First-principles data

Crystal, Symmetry, System, Functional, Remark, Result, measured
CuAu-ordered Ga0.5Al0.5As, P-4m2, -, PBE+D3, -, computed band gap 1.0 eV, -
TiTaC2, P4/mmm, superlattice period 1 + 1, PBEsol, -, "Drude plasma energy (mean over directions) 6.268 eV; Drude plasma energy (in the basal plane) 6.274 eV; Drude plasma energy (along c) 6.256 eV; resistivity times mean free path, ρλ (mean over directions) 9.368 10⁻¹⁶ Ω m²; resistivity times mean free path, ρλ (in the basal plane) 9.338 10⁻¹⁶ Ω m²; resistivity times mean free path, ρλ (along c) 9.429 10⁻¹⁶ Ω m²", -
rock-salt SrSe, Fm-3m, -, PET-OMAD-S (machine-learned potential), -, Poisson's ratio (Hill average) 0.229; longitudinal speed of sound in a polycrystal 4.046 km/s; transverse speed of sound in a polycrystal 2.398 km/s; elastic Debye temperature 255.2 K, -
hcp cadmium, -, -, PBEsol, doubtful; without LO-TO splitting, top optical phonon 94 cm-1, -
C15 Al2Ca, Fd-3m, -, LAK, -, density of states within about 0.2 eV of the Fermi level 0.420 states/eV per atom, -
rock-salt barium sulfide, Fm-3m, -2.4% equibiaxial strain in (110), PBEsol, -, longitudinal speed of sound in a polycrystal 4.438 km/s; transverse speed of sound in a polycrystal 2.461 km/s; elastic Debye temperature 260.0 K, -
rock-salt calcium oxide, Fm-3m, -, PBEsol, -, shear modulus (Hill average) 80.07 GPa; Young's modulus (Hill average) 195.2 GPa; elastic constant C11 229.9 GPa; elastic constant C12 58.66 GPa; elastic constant C44 76.57 GPa; Poisson's ratio (Hill average) 0.219, "shear modulus 81 GPa (rock salt, 298 K, Hill average of single-crystal constants, ultrasonic pulse), Young's modulus 181 GPa (polycrystal, 273 K), C11 224 GPa (lime, single crystal, 298 K), C12 57.7 GPa (lime, single crystal, 298 K), C44 83 GPa, Poisson's ratio 0.21 (isotropic average of measured elastic constants)"
niobium iron antimonide half-Heusler, -, -, PBEsol, -, longitudinal speed of sound in a polycrystal 5.842 km/s; transverse speed of sound in a polycrystal 3.148 km/s; elastic Debye temperature 406.8 K, "Debye temperature 375 K (polycrystal, calorimetric, C/T vs T² fit below 11 K)"
fcc iridium, Fm-3m, -, LDA (VWN), -, "density of states within about 0.2 eV of the Fermi level 0.898 states/eV per atom; mean Fermi velocity 8.025 10⁵ m/s; Drude plasma energy (mean over directions) 10.77 eV; resistivity times mean free path, ρλ (mean over directions) 3.659 10⁻¹⁶ Ω m²", "Ir (Fm-3m): product of resistivity and mean free path 3.8 10⁻¹⁶ Ω m² (film, 295 K, by Fuchs' model, Fuchs-Sondheimer fit of resistivity against thickness)"
calcium fluoride, Fm-3m, -, GLLB-SC, -, hole mass (harmonic mean over directions) 2.504 m_e, -
NbTa2TiC4, I-4m2, -, LDA, -, density of states within about 0.2 eV of the Fermi level 0.325 states/eV per atom, -
B2NP, P3m1, -, PBE, -, energy of formation -0.2 eV/atom, -
quartz (silica), P3_121, +2.4% equibiaxial strain in (0001), PBEsol, -, volume 13 Å³/atom, unstrained SiO2 (P3121): volume 12.58 Å³/atom (diffraction)
B3As2Bi, P3m1, -, HSE06, -, computed band gap 0.8 eV, -
HfSiO, P4/nmm, -, LDA, -, volume 12 Å³/atom, -
NiIr, P-3m1, -, PBEsol, -, density 16.62 g/cm³; mean distance to the nearest neighbour 2.495 Å; lattice constant a 2.662 Å; lattice constant c 8.167 Å; mean distance from the Ir site to its 12 nearest neighbours 2.640 Å, -